Computed values

Calculations on Co₅Ti₃ (P4/mmm) with PBEsol yield a bulk modulus K of 188 GPa. With PET-OMAD-S+D3(BJ) (machine-learned potential), we obtain for SnLi₂I₄ (P1) (P1 ordering, 62% unlike pairs) a bulk modulus K of 21 GPa. Calculations on Fe2IrAl3 (P4/mmm) with PET-OMat-S (machine-learned potential) yield a bulk modulus K of 185 GPa. With PET-OMat-S (machine-learned potential), we obtain for SnAlCo₄Mn₂ (R3̄m) (constrained to the Mn₂Co₄AlGe lattice) a bulk modulus K of 239 GPa. Calculations on 9R Li (R-3m) with LDA yield a bulk modulus K of 16 GPa. Measurements on Li (Im-3m) find a bulk modulus of 11.6 GPa (isothermal). Calculations on Pt₅Cr (P4/mmm) with PBEsol yield a bulk modulus K of 287 GPa. Calculations on Sn₂LiCa₄ (R3̄m) with PET-OMat-S (machine-learned potential) yield a bulk modulus K of 31 GPa. With PET-OMat-S (machine-learned potential), we obtain for Ga₂CuAu₄Mn (P4/mmm) (remark: not the ground state) a bulk modulus K of 109 GPa. Calculations on Ta₂Si₂CGe₃ (Cmm2) with PET-MAD-S 1.6 (machine-learned potential) yield a bulk modulus K of 128 GPa. Calculations on V5MoFe4 (P4/mmm) with rVV10 yield a bulk modulus K of 207 GPa. With PET-OMat-S (machine-learned potential), we obtain for Re₆Fe₇ (R3̄m) a bulk modulus K of 258 GPa. Calculations on LiSb₃O₄Br₂ (Amm2) (constrained to the LiSb₃O₄Cl₂ lattice) with SevenNet-l3i5+D3(BJ) (machine-learned potential) yield a bulk modulus K of 76 GPa. With PET-MAD-S 1.6+D3(BJ) (machine-learned potential), we obtain for GaBN₂ (P6̄m2) a bulk modulus K of 93 GPa. With PET-OMat-S (machine-learned potential), we obtain for Ag₂BaP₂ (I4/mmm) a bulk modulus K of 62 GPa. Calculations on K2MnF4 (I4/mmm) with PBEsol yield a bulk modulus K of 48 GPa. With SevenNet-0 (machine-learned potential), we obtain for Au₂SrGeS₂Se₂ (P1) (remark: doubtful: it relaxed to a cell whose proportions differ from the given one's by over 8%) a bulk modulus K of 7 GPa. Calculations on AlCdRh₄Sc₂ (P4/mmm) (constrained to the Sc₂Rh₄TlAl lattice) with MACE-MPA-0 (machine-learned potential) yield a bulk modulus K of 140 GPa. Calculations on AgIr₅ (P4/mmm) (constrained to the Ir₅Cu lattice) with r2SCAN yield a bulk modulus K of 404 GPa. With MACE-MPA-0 (machine-learned potential), we obtain for GaInMgTe₄ (I4̄) a bulk modulus K of 27 GPa. Calculations on AgAu₃ (I4/mmm) with HSE06 yield a bulk modulus K of 130 GPa. Calculations on ZnPt₂Ca₂ (Immm) with PBEsol yield a bulk modulus K of 89 GPa. With PET-OMat-S (machine-learned potential), we obtain for Bi₂SbS₄ (Imma) a bulk modulus K of 47 GPa. Calculations on YLaNa₂Se₄ (P2/m) with SevenNet-0 (machine-learned potential) yield a bulk modulus K of 34 GPa. With HSE06, we obtain for Ni₄BPb (P4/mmm) a bulk modulus K of 153 GPa. Calculations on Zr10PdPt (C2/m) with PBEsol yield a bulk modulus K of 114 GPa. With EAM (force field), we obtain for PtCoNi14 (Amm2) a bulk modulus K of 177 GPa. With PET-OMat-S (machine-learned potential), we obtain for MnRhZr₄ (I422) a bulk modulus K of 113 GPa. Calculations on AgLi₂AsI₆ (R3̄) with MACE-MPA-0 (machine-learned potential) yield a bulk modulus K of 16 GPa. With r2SCAN, we obtain for Al₄Rh₂Mn (P4/mmm) a bulk modulus K of 137 GPa. With PET-OMat-S (machine-learned potential), we obtain for LaAlO₃ (LAO) (Imma) (constrained to the LaVO₃ lattice) a bulk modulus K of 101 GPa. Experiment gives unstrained LaAlO3 (R-3c) a bulk modulus of 195.8 GPa (average of Carpenter et al.'s measured elastic constants). With PET-OMAD-S+D3(BJ) (machine-learned potential), we obtain for GaAlZn₂Ag₂S₆ (P1) a bulk modulus K of 78 GPa. With PBEsol, we obtain for TiRu2Ga (Fm-3m) (on the lattice of TiCo2Ga) a bulk modulus K of 428 GPa.